ilmenite-type NaBiO3
functional: DFT (r2SCAN)
cell parameter a: 5.594 Å
c-axis length: 15.945 Å
measured: a = 5.56, c = 16.02 Å (diffraction)

olivine Tm2ZnS4
functional: r2SCAN+D3
volume per atom: 22.7 A^3/atom
measured: volume 23.21 Å³/atom (diffraction)

inverse spinel CuFe2O4 (Imma, #74)
functional: HSEsol
volume per atom: 10.3 A^3/atom

half-Heusler HfPdSn (F-43m, #216)
functional: PET-OMATPES (a learned potential that was trained on r2SCAN), at its own relaxed structure and not DFT's
ΔEf: -0.78 eV per atom